{"compound": "RbCs3Se2", "space_group": "P-4m2", "system": "on the lattice of Cs3RbTe2", "method": "RS-DDH+SOC", "calculated band gap [eV]": 3.2}
{"compound": "CsInO2", "space_group": "R-3m", "method": "r²SCAN", "theoretical density [g cm⁻³]": 6.791, "average nearest-neighbour interatomic distance [Å]": 2.448, "lattice parameter along the a axis [Å]": 3.430, "cell parameter along the c axis [Å]": 20.14, "average of the 6 shortest interatomic distances from the Cs site [Å]": 3.008}
{"compound": "CaNb2Ir2", "space_group": "I4/mmm", "method": "HSE", "calculated band gap [eV]": 0.0}
{"compound": "Bi2Cd2RbCs", "space_group": "P4mm", "method": "MACE-MPA-0 (machine-learned potential)", "frequency of the lowest Γ-point optical mode (negative values denote imaginary frequencies) [cm^-1]": 35.10}
{"compound": "WC-type ruthenium monoboride", "method": "PBEsol+DMFT", "largest persistent d-electron local moment in the paramagnet [μ_B]": 0.069, "maximum equal-time d-shell moment [μ_B]": 1.508, "quasiparticle mass enhancement": 1.128}
{"compound": "TlF", "space_group": "P4/nmm", "system": "at 2 GPa", "method": "vdW-DF3-opt2", "atomic volume [Å³ per atom]": 20, "experiment": "TlF (P4/nmm) at ambient pressure: volume 21.91 Å³/atom (diffraction)"}
{"compound": "AlHf2C", "space_group": "R3m", "method": "RPA@r²SCAN", "enthalpy of formation [eV per atom]": -0.7}
{"compound": "Nb2Li2Se3S", "space_group": "P3m1", "method": "GGA-PBEsol", "electron band mass [m_e]": 0.50}
{"compound": "Al3GaN3Sb", "space_group": "Cm", "method": "GGA-PBEsol", "remark": "doubtful: two programs disagree under PBEsol", "DOS near EF (about ±0.2 eV) [states/eV per atom]": 0.368}
{"compound": "In4CdP4Se", "space_group": "R3m", "method": "PBE0+SOC", "calculated band gap [eV]": 1.8}
{"compound": "PtW", "space_group": "Pmma", "method": "r²SCAN", "DOS near EF (about ±0.2 eV) [states/eV per atom]": 0.586, "average band velocity magnitude at EF [10⁵ m/s]": 4.275, "ħω_p (directional average) [eV]": 5.215, "directionally averaged resistivity–mean free path product [10⁻¹⁶ Ω m²]": 10.43}
{"compound": "Nb10PbSi", "space_group": "C2/m", "method": "GGA-PBEsol", "enthalpy of formation [eV per atom]": 0.0}
{"compound": "TlK2RbBr4", "space_group": "P2/m", "system": "+3.6% biaxial strain in the (001) plane", "method": "RS-DDH+SOC", "calculated smallest direct gap [eV]": 5.740}
{"compound": "Pd2LaCaAs2", "space_group": "P-3m1", "system": "+3.6% uniaxial strain along [11-20]", "method": "HSE", "remark": "doubtful", "strain energy Es [meV/atom]": 9.408}
{"compound": "niobium(IV) oxide", "space_group": "C2/m", "method": "r²SCAN", "DOS near EF (about ±0.4 eV) [states/eV per atom]": 0.413}
{"compound": "Li2BaCaSb2", "space_group": "P-3m1", "method": "MACE-MPA-0 (machine-learned potential)", "frequency of the lowest Γ-point optical mode (negative values denote imaginary frequencies) [cm^-1]": 70.09}